zinc-blende InSb (F-43m): calculated and measured properties

Bulk modulus. Calculations give 42.63 GPa with DFT (PBEsol), 43.8 GPa with HSE06 hybrid DFT, 37 GPa with rVV10, 46.45 GPa with DFT-LDA, 39.43 GPa with RPBE+D3, 42.7 GPa with revPBE+D3, 44.87 GPa with MACE-MPA-0+D3(BJ) (machine-learned potential), 45.1 GPa with PBE0, 43 GPa with r2SCAN meta-GGA, 48.4 GPa with RPA, on the r2SCAN+rVV10 structure, 37.1 GPa with LAK, 41.86 GPa with PBE+D4, 39.1 GPa with PET-OMAD, Reuss's bound at 300 K, on a structure that the potential relaxed and DFT didn't and 36.72 GPa with DFT (PBE). Measurements give 46.9 GPa (298 K, adiabatic).

Static dielectric constant. Calculations give 15.8 with HSEsol, 16.6 with HSE06 hybrid DFT and 14.8 with HSE06+D3. In the lab it is 16.8 and 17.7 (cubic).

Band gap. Calculations give 0.12 eV with r2SCAN+D3, 0.42 eV with TASK, on the r2SCAN+rVV10 structure, 0.31 eV with HSE12s, 0.00 eV with r2SCAN meta-GGA, 0.31 eV with mBJ, 0.00 eV with DFT (PBEsol), 0.36 eV with GW (G0W0@HSE06), 0.00 eV with vdW-DF3-opt2, 0.85 eV with PBE0, 0.00 eV with PBE+SOC, 0.00 eV with DFT (PBE), 0.90 eV with PBE0, on the r2SCAN+rVV10 structure, 0.61 eV with HSE06+D3 and 0.00 eV with DFT-LDA. Measurements give 0.17 eV (ZnS type, 298 K) and 0.18 eV (zincblende, 298 K).